DFT results

With DFT-r2SCAN, we obtain for the (11-20) surface of Mg2CdHgSe4 (space group P3m1) (6.4 Å film) an ionisation energy of 6.01 eV. With SCAN+rVV10, we obtain for CdMg2O3 (space group Cmc2_1, no. 36) (remark: doubtful: it includes the strain energy of another functional's geometry) a heat of formation of -2.38 eV atom⁻¹. Calculations on a (100)-oriented Al5NbTi2 surface (space group I4/mmm, no. 139) (7.8 Å film) with DFT-HSE06 yield a workfunction of 4.31 eV. With DFT-PBEsol, we obtain for Cs3RbSe12 (space group P1, no. 1) a volume per atom of 33.2 Å^3/atom. With PBEsol+DMFT, we obtain for Cu2Ni4Pd (space group Cm, no. 8) a largest long-lived d-shell local moment in the paramagnetic state of 0.402 μ_B, a max. instantaneous d moment of 1.028 μ_B and a quasiparticle mass renormalisation of 2.499. With DFT-HSE06, we obtain for a neutral P vacancy (site 4 of 8) in In3Ga2Al3P8 (space group Pm) (32-atom cell) a computed energy of the lowest unoccupied state relative to the highest occupied state of 0.000 eV. With SG4, we obtain for Ag substituting for Pt in L11 PtCu (space group R-3m) (1 in 16) a DOS within ~0.4 eV of E_F of 0.502 states/eV per atom. With DFT-HSE06, we obtain for trigonal BaSi2 (space group P-3m1, no. 164) (remark: doubtful: it includes the strain energy of another functional's geometry) a heat of formation of -0.37 eV atom⁻¹. Experiment gives BaSi2 (Pnma) a formation enthalpy of -140 kJ/mol, or -0.484 eV/atom (powder, Knudsen effusion vapour pressures). With DFT-r2SCAN, we obtain for La2O7Si2 (space group P1, no. 1) a unit-cell parameter a of 6.768 Å, a lattice parameter b of 6.951 Å and a c-axis lattice parameter of 6.988 Å. With DFT-HSE06, we obtain for Ag replacing Al (Ag_Al) in AlO3Sc perovskite (space group Pnma, no. 62) (1 in 8) a unit-cell parameter a of 5.259 Å, a lattice parameter b of 7.318 Å, a c-axis lattice parameter of 4.956 Å, a mean dopant-site bond length (CN = 6) of 2.082 Å and a volumetric strain based on volume per atom of 3.116 %. With r2SCAN+rVV10, we obtain for Ga substituting for Co in Mn2CoGe (space group F-43m) (1 in 8) a DOS within ~0.4 eV of E_F of 0.786 states/eV per atom, a spin polarization near E_F of -50.52 %, a net magnetic moment of the simulation cell (spin only) of 66.23 μ_B and a largest local spin magnetic moment μ_spin of 3.694 μ_B. Calculations on Al3GaMg2O8 (space group R-3m, no. 166) with SG4 yield a computed band gap of 4.41 eV.